Simulation summary

LDA gives the (10-10) surface of Fe3Al (space group P63/mmc) (8.8 Å film) a density of states within about 0.2 eV of the Fermi level of 0.941 states/eV per atom, a spin polarisation near the Fermi level of -48.02 % and a largest spin moment on one atom of 2.692 μB.
PET-MAD-S 1.6 (machine-learned potential) predicts that BeAg₂SnTe₄ (space group I4̄2m) has a formation energy of -0.24 eV/atom.
HSE06 predicts that a sheet of Mg2MnI6 (space group P-31m) (1 layer) has a net magnetic moment of 0.56 μB/atom.
PBEsol gives Mg₂CdZnSe₄ (space group Cm) a hole mass (harmonic mean over directions) of 0.407 m_e, a shear modulus (Hill average) of 16.63 GPa, a Young's modulus (Hill average) of 45.06 GPa, a Poisson's ratio (Hill average) of 0.355 and a longitudinal speed of sound in a polycrystal of 4.103 km/s.
r²SCAN predicts that Fe substituting for Ru (site 1 of 2) in Ba4LaRu3O12 (space group R-3m) (1 in 6) (remark: not the ground state; doubtful: the run may have ended in a false, metastable or unconverged electronic or spin state) has a substitution energy of -0.99 eV.
r²SCAN predicts that the neutral O interstitial in Sc₃TaPt₁₂ (space group P4/mmm) (32-atom cell) has a density of states within about 0.4 eV of the Fermi level of 0.473 states/eV per atom.
r²SCAN predicts that a neutral Ti-on-Te antisite defect (next to 2 Ni and 2 Ti) in TiNi₂Te₃ (space group P2₁/m) (24-atom cell, from the pure elements) (remark: doubtful: it includes the strain energy of another functional's geometry) has a formation energy of 2.66 eV.
PBEsol predicts that As substituting for Sb in Al2PSb (space group I-42d) (1 in 16) has a substitution energy of -0.60 eV.
r²SCAN gives Co₅Al₂Ga₄ (space group Imm2) a mean distance from Al to its 12 nearest neighbours of 2.600 Å.
r²SCAN gives Se-site Te in AgCu₈Se₆ (space group R3̄) (1 in 12) (remark: doubtful: the cells may differ in a second way, such as a distortion that only some of them made, so their differences needn't come from the stated change) a lattice constant a of 6.822 Å, a lattice constant c of 21.08 Å, a mean distance from the doped site to its 6 nearest neighbours of 2.725 Å and a change in volume per atom of 2.269 %.
r²SCAN+rVV10 predicts that a neutral Br self-interstitial in RuBr₃ (space group P6₃/mcm) (24-atom cell, Ru-rich) has a formation energy of 2.23 eV.
optPBE-vdW predicts that Li substituting for Pt in 1T-PtSe2 (space group P-3m1) (1 in 9) has a substitution energy of 0.06 eV.
HSE06 predicts that the (100) facet of HfPdCuSi₂ (space group I4̄m2) (7.5 Å film) has a work function of 4.28 eV.
As measured, KI (Fm-3m) has a volume of 44.09 Å³/atom (diffraction). PBEsol gives KI (space group Fm-3m) a volume of 42.6 Å³/atom.
r²SCAN+D3(BJ)-ATM+SOC gives the (001) facet of SrBiBS₄ (space group C2/m) (14.6 Å film) an ionization energy of 6.02 eV.
HSE06 gives Zr₄Pd₃PtIn₈ (space group I4/mmm) a density of states within about 0.4 eV of the Fermi level of 0.356 states/eV per atom.